Calculated properties

Li4NH, film, in (001) orientation,, ca. 10 Å thick
functional: DFT (PBEsol)
unit cell dimension a: 4.813 Å
unit-cell edge length b: 4.813 Å
thickness between the outermost atoms: 9.076 Å

ilmenite-type CaSnO3
functional: DFT (PBEsol)
unit cell dimension a: 5.512 Å
lattice parameter c: 15.25 Å
lab value: a = 5.487, c = 15.287 Å (diffraction)

ordered Hf0.5Ti0.5WO4 (Pmmm, no. 47)
functional: DFT (PBE)
unit cell dimension a: 2.964 Å
unit-cell edge length b: 6.776 Å
lattice parameter c: 6.987 Å
calculated density: 8.543 g/cm³
average nearest-neighbor distance ⟨dNN⟩: 2.014 Å
average distance from W to its 6 nearest neighbors: 2.026 Å

chalcopyrite ZnSiP2
functional: DFT-LDA
unit cell dimension a: 5.305 Å
lattice parameter c: 10.38 Å
lab value: a = 5.4, c = 10.44 Å